r2SCAN gives La2Au2In3 [C2/m] an electrons per atom (filled shells, In 5s) of 1.2, a band centre from the Fermi level (filled shells, In 5s) of -5.68 eV, an electrons per atom (filled shells, In 5p) of 2.2 and a band centre from the Fermi level (filled shells, In 5p) of -2.67 eV.
Experimentally, BaS2 (C2/c) has an optical gap of 2.7 eV (give or take 0.1, taken as an indirect gap, at room temperature, from a Tauc plot of transmittance, on a polycrystalline film). GW (G0W0@r2SCAN) gives barium disulfide [C2/c, no. 15] a calculated band gap of 3.52 eV.
r2SCAN + SOC gives CuLa2RbSe3S [Cmcm, no. 63] a valence spin splitting of 0.00 meV, a valence spin splitting coefficient α of 0.00 eV Å, a conduction spin splitting of 0.00 meV and a conduction spin splitting coefficient α of 0.00 eV Å.
r2SCAN predicts that Ta2S [Pbcm] has a permittivity at 633 nm (ε1) of 7.2 and a permittivity at 633 nm (ε2) of 25.